When Ta2PAsS6 (Cm) is calculated with DFT (LDA), the theoretical band gap is 0.0 eV.

When ScInAl2O6 (P-3m1, no. 164) is calculated with SevenNet-0 (machine-learned potential), the bulk modulus is 187 GPa.

We ran DFT-PBE on Rb2SrSnBr6 (P21/c) and found that its volume is 39 Å³/atom.

When a 2D form of NbWSe4 (in-plane εxx = εyy = +1.5%) is calculated with GFN1-xTB (tight binding), the density of states within about 0.2 eV of the Fermi level is 0.714 states/eV per atom, the energy relative to the unstrained cell is 3.831 meV/atom and the mean in-plane stress, positive in tension is 1.214 N/m.

We ran rev-vdW-DF2 on ScGaSe2Te (R3m, no. 160) and found that its formation energy is -0.9 eV/atom.

When rhombohedral LaAlO3 (R-3c, no. 167) ((0001) plane strained biaxially by +2%, remaining dimensions unchanged) is calculated with DFT-PBEsol, the mean distance to the nearest neighbour is 2.042 Å, the shortest distance from Al to its first shell of neighbours is 1.929 Å and the longest distance from Al to its first shell of neighbours is 1.929 Å.

We ran DFT-PBE on Sc2VC4 (Ibam) and found that its magnetic moment is 0.1 μB/atom.

We ran MACE-MPA-0 (machine-learned potential) on Sn2Ge5Si (R3m, no. 160) (under biaxial strain of -1% in the (0001) plane) and found that its volume is 25 Å³/atom.

When LaBiAl2O6 (P4_2/mcm, no. 132) is calculated with DFT-r2SCAN, the volume is 11 Å³/atom.

We ran HSEsol on WMoS2Se2 (Pm, no. 6) and found that its theoretical band gap is 1.3 eV. Measurements on WMoS2Se2 (alloy, P63/mmc) find an optical gap of 1.74 eV (nanostructure, UV-Vis absorbance).

We ran DFT-PBEsol on a 2D form of PbCl2 and found that its electron affinity is 4.3 eV.

When MnFePtNi9 (P4mm, no. 99) (under biaxial strain of -0.8% in the (110) plane) is calculated with DFT-PBE, the density of states within about 0.4 eV of the Fermi level is 1.104 states/eV per atom, the spin polarisation near the Fermi level is -35.58 % and the largest spin moment on one atom is 3.216 μB.

When AsTaCl8 (P2, no. 3) is calculated with PBE+D3(BJ), the electron effective mass is 1.96 m_e.

We ran DFT-r2SCAN on Ta2WN3 (P3, no. 143) and found that its density is 14.45 g/cm³, its mean distance to the nearest neighbour is 2.064 Å, its lattice constant a is 5.188 Å, its lattice constant c is 5.798 Å and its mean distance from the W site to its first shell of neighbours is 2.101 Å.

We ran DFT-PBE on zinc-blende GaAs (F-43m) (+4.5% uniaxial strain along [110], other dimensions held) and found that its lowest optical phonon at the zone centre (negative if imaginary) is 228.6 cm⁻¹.

We ran DFT-PBE on TiRuSi (Pnma, no. 62) (shear strain of +1.5% between the [001] and [010] directions) and found that its theoretical band gap is 0.0 eV.

When CdZnO2 (P-4m2, no. 115) (shear strain of +3% between the [110] and [001] directions) is calculated with DFT (LDA), the mean distance to the nearest neighbour is 2.010 Å, the shortest distance from Zn to its first shell of neighbours is 1.959 Å and the longest distance from Zn to its first shell of neighbours is 1.962 Å.

We ran PET-OMat-S (machine-learned potential) on HfTiV2O8 (Cmm2, no. 35) (under biaxial strain of -2% in the (010) plane) and found that its energy relative to the unstrained cell is 16.28 meV/atom and its mean in-plane stress, positive in tension is -12.34 GPa.

We ran DFT-PBEsol on AgCu3O2 (R-3m, no. 166) (remark: without LO-TO splitting) and found that its highest zone-center phonon is 626 cm-1.

When PtCu3Al4 (P4/mmm) is calculated with EAM (force field) (remark: doubtful: it relaxed to a cell whose proportions differ from the given one's by over 8%), the volume is 15 Å³/atom.

When GeSiO4 (C222_1, no. 20) is calculated with DFT-PBEsol, the longest distance from O to its first shell of neighbours is 1.742 Å.

When Sn3AlN (Pm-3m) is calculated with PET-OMat-S (machine-learned potential), the volume is 22 Å³/atom.

We ran PET-OMat-S (machine-learned potential) on Hf3Ge3N8 (R3, no. 146) and found that its bulk modulus is 117 GPa.

We ran DFT-PBEsol on GeSb2Te4 (R-3m) (-1.2% biaxial strain in the (0001) plane) (remark: doubtful) and found that its density of states within about 0.2 eV of the Fermi level is 0.328 states/eV per atom.

We ran rev-vdW-DF2 on TiZrTe4 (P2/m) (-2.4% uniaxial strain along [010]) and found that its volume is 28 Å³/atom.

We ran TPSS on InGaAl2Sb4 (Cm, no. 8) (+1% uniaxial strain parallel to [001]) and found that its theoretical band gap is 0.5 eV.

When TiN (under biaxial strain of +1% in the (001) plane) is calculated with DFT-PBE, the density of states within about 0.2 eV of the Fermi level is 0.436 states/eV per atom, the mean Fermi velocity is 6.875 10⁵ m/s, the energy relative to the unstrained cell is 3.332 meV/atom and the mean in-plane stress, positive in tension is 6.273 GPa.

When InAl2As3 (P3m1, no. 156) is calculated with DFT-r2SCAN, the volume is 25 Å³/atom.

We ran rVV10 on Cu3GeO4 (Cm, no. 8) and found that its density is 5.838 g/cm³, its mean distance to the nearest neighbour is 1.951 Å, its lattice constant a is 5.335 Å, its lattice constant b is 3.854 Å, its lattice constant c is 9.373 Å and its β of the conventional cell is 105.0 °.

We ran DFT-PBE on Fe2Si5 (P4/mmm) (+3% biaxial strain in the (001) plane, other dimensions held) and found that its energy relative to the unstrained cell is 25.08 meV/atom and its mean in-plane stress, positive in tension is 9.339 GPa.

When SnGe7S2Se6 (Pm, no. 6) is calculated with rSCAN (remark: doubtful: it includes the strain energy of another functional's geometry), the formation energy is -0.2 eV/atom.

We ran DFT-PBEsol on Pt3Zn3Sn2 (Pmm2, no. 25) (under biaxial strain of +2% in the (010) plane) and found that its longest distance from Sn to its first shell of neighbours is 3.327 Å and its strain normal to the (010) plane is -2.272 %.